Computed values

In experiments on HfO2 (P21/c), the highest zone-centre phonon is 773 cm⁻¹ (Raman scattering). Calculations on rutile hafnium dioxide [P4$_2$/mnm, no. 136] with LDA (remark: doubtful; without LO-TO splitting) yield a highest-frequency Γ mode without LO–TO splitting of 818 1/cm.
Calculations on tetragonal rubidium tetrachloroplatinate(II) [P4/mmm, no. 123] with PBE yield a calculated smallest direct gap of 2.014 eV.
With LDA, we obtain for hexagonal YGaSn [P-62m, no. 189] an average DOS within approximately ±0.2 eV of the Fermi level of 0.361 states/eV per atom.
In experiments on La2Al2O6 (R-3c), the formation enthalpy is -3588 kJ/mol, or -3.7185 eV/atom (298 K). Calculations on trigonal lanthanum aluminum oxide [P3m1, no. 156] with rSCAN (remark: doubtful: it includes the strain energy of another functional's geometry) yield an E$_{form}$ of -3.05 eV per atom.
Calculations on tetragonal La$_2$FeAlO$_6$ [P4/mmm, no. 123] with CHGNet 0.3.0 (machine-learned potential) yield an elastic stiffness constant C$_{44}$ of 79.93 GPa, an isotropic Poisson ratio (VRH) of 0.295, a longitudinal wave velocity of the polycrystalline aggregate of 6.418 km s⁻¹, a transverse elastic wave velocity in the polycrystal of 3.459 km s⁻¹ and a Θ$_D$ (elastic) of 507.1 K.
Experiment gives unstrained MgGeO3 (C2/c) a volume of 10.88 Å³/atom (293 K, diffraction). With r2SCAN, we obtain for rhombohedral magnesium metagermanate [R32, no. 155] ((11-20) biaxial strain, ε = -1.6%) an atomic volume of 9.4 Å^3/atom.
Calculations on tetragonal BaAgTeF [P4/nmm, no. 129] with HSE03 yield a calculated smallest direct gap of 2.451 eV.
With EAM (force field), we obtain for cubic FeCo$_3$ [Pm-3m, no. 221] a B$_0$ of 161 GPa.
When unstrained AlSb (F-43m) is measured, the highest zone-centre phonon is 319 cm⁻¹ (infrared reststrahlen reflectivity). With PBEsol, we obtain for aluminium antimonide (lattice parameters set to GaSb values) (remark: without LO-TO splitting) a highest-frequency Γ mode without LO–TO splitting of 322 1/cm.
With PBE+D3(BJ), we obtain for ZnSiN2 [R3m] (at 6 GPa) an a-axis lattice constant of 3.027 angstrom, a lattice parameter c of 15.41 angstrom, a crystal density of 4.948 g cm⁻³, a mean nearest-neighbor separation of 1.766 angstrom, a d$_{min}$(Si–first shell) of 1.641 angstrom and a longest center-to-vertex distance in the Si coordination polyhedron of 1.641 angstrom.
Calculations on WTiS3Se [P3m1] (at 3 GPa) with rev-vdW-DF2 yield an average DOS within approximately ±0.2 eV of the Fermi level of 0.284 states/eV per atom.
With PBEsol, we obtain for Hf5ZrC2N4 [P-3m1] an atomic volume of 11.7 Å^3/atom.
Calculations on tetragonal SmNiFeSn$_2$ [I-4m2, no. 119] with PBEsol yield an a-axis lattice constant of 4.361 angstrom, a lattice parameter c of 10.65 angstrom, a crystal density of 8.236 g cm⁻³, a mean nearest-neighbor separation of 2.682 angstrom, a d$_{min}$(Sn–first shell) of 2.502 angstrom and a longest center-to-vertex distance in the Sn coordination polyhedron of 2.502 angstrom.
With PBE, we obtain for Cu2Al2S3Se [C2] (remark: doubtful: it includes the strain energy of another functional's geometry) an E$_{form}$ of -0.76 eV per atom.
Calculations on Ca7La [P-6m2] (-2% biaxial strain in the (0001) plane) with WC yield a calculated bandgap of 0.00 eV.
When NiSi (Pnma) is measured, the volume is 12.15 Å³/atom (diffraction). With MS2, we obtain for orthorhombic nickel monosilicide [Pmmn, no. 59] an atomic volume of 11.3 Å^3/atom.
Calculations on rhombohedral KLaTe$_2$ [R-3m, no. 166] (ε = +3% along [1-100], all other strain components zero) with HSE06@PBE yield a calculated bandgap of 2.30 eV.
With EAM (force field), we obtain for rhombohedral Ti$_3$TaCo$_{12}$ [R-3m, no. 166] ((0001) biaxial strain, ε$_∥$ = +2.4%, ε$_⊥$ = 0) an E$_{strained}$ − E$_{unstrained}$ of 16.80 meV atom⁻¹ and a ⟨σ$_∥$⟩ (tension positive) of 8.424 GPa.
Calculations on orthorhombic MoSb$_2$ [Pnnm, no. 58] with PBEsol yield an E$_{form}$ of 0.16 eV per atom.
Calculations on HfTi3O8 [P2] (+2% uniaxial strain along [001], other dimensions held) with PBEsol yield an E$_{strained}$ − E$_{unstrained}$ of 4.368 meV atom⁻¹ and an axial stress under uniaxial loading (tensile positive) of 6.873 GPa.
Calculations on orthorhombic Ca$_4$FeVO$_8$ [Cmmm, no. 65] with r2SCAN yield a net magnetization of 0.00 μB per atom.
Calculations on trigonal GaAl$_2$As$_3$ [P3m1, no. 156] with PBEsol yield a modulus of rigidity (Hill average) of 40.84 GPa and a Hill-averaged Young's modulus of 103.0 GPa.
Measurements on NiAl (B2, Pm-3m) find a formation enthalpy of -120 kJ/mol. Calculations on hexagonal nickel monoaluminide [P-6m2, no. 187] with r2SCAN yield an E$_{form}$ of -0.48 eV per atom.
With PBE, we obtain for cubic MgCr$_4$O$_8$ [F-43m, no. 216] (spins antiparallel between neighbouring (001) planes) a highest spin magnetic moment among all atomic sites of 1.954 μ_B.
Experiment gives WPO5 (Pnma) a = 11.188, b = 5.228, c = 6.558 Å (single crystal, single-crystal X-ray diffraction at room temperature, on the paper's own axes). Calculations on orthorhombic WPO$_5$ [Pnma, no. 62] ((001) biaxial strain, ε = +1%) with PBEsol yield an a-axis lattice constant of 11.34 angstrom, a b lattice parameter of 5.377 angstrom, a lattice parameter c of 6.563 angstrom, a crystal density of 4.893 g cm⁻³, a mean nearest-neighbor separation of 1.627 angstrom and a d$_{min}$(W–first shell) of 1.863 angstrom.
With PBEsol, we obtain for monoclinic ordered SnS$_{0.5}$Te$_{0.5}$ [Pm, no. 6] ((010) biaxial strain, ε = +0.75%) a longest center-to-vertex distance in the S coordination polyhedron of 2.727 angstrom and an ε$_⊥$ (normal to the (010) plane) of -0.482 %.
Calculations on trigonal TaMo$_3$S$_5$Se$_3$ [P3m1, no. 156] ((0001) biaxial strain, ε = +2%) with r²SCAN+D3(BJ) yield an a-axis lattice constant of 3.323 angstrom, a lattice parameter c of 24.89 angstrom, a crystal density of 6.040 g cm⁻³, a mean nearest-neighbor separation of 2.477 angstrom, a d$_{min}$(S–first shell) of 2.429 angstrom and a longest center-to-vertex distance in the S coordination polyhedron of 2.472 angstrom.
Calculations on trigonal ordered Cd$_{0.5}$Zn$_{0.5}$O [P3m1, no. 156] ((0001) biaxial strain, ε = +2%) with PBE+D3 yield an atomic volume of 14.7 Å^3/atom.
With PBE, we obtain for trigonal In$_3$AlGa$_2$P$_3$As$_3$ [P31m, no. 157] ((0001) biaxial strain, ε = +1%) an a-axis lattice constant of 7.198 angstrom, a lattice parameter c of 13.59 angstrom, a crystal density of 4.511 g cm⁻³, a mean nearest-neighbor separation of 2.514 angstrom, a d$_{min}$(P–first shell) of 2.490 angstrom and a longest center-to-vertex distance in the P coordination polyhedron of 2.588 angstrom.
With PBEsol, we obtain for cubic Ag2O [Pn-3m] (remark: doubtful) an elastic stiffness constant C$_{11}$ of 89.53 GPa and an elastic stiffness constant C$_{12}$ of 87.27 GPa.
Calculations on trigonal Cd$_4$SSe$_2$Te [P3m1, no. 156] ((0001) biaxial strain, ε$_∥$ = +2%, ε$_⊥$ = 0) with PET-OMAD-S (machine-learned potential) yield a lowest ω$_{opt}$(Γ) (< 0 if imaginary) of 28.07 1/cm.
With PBEsol, we obtain for rhombohedral ScInAl$_2$O$_6$ [R3, no. 146] ((10-10) biaxial strain, ε = -2%) an E$_{strained}$ − E$_{unstrained}$ of 8.465 meV atom⁻¹ and a ⟨σ$_∥$⟩ (tension positive) of -6.548 GPa.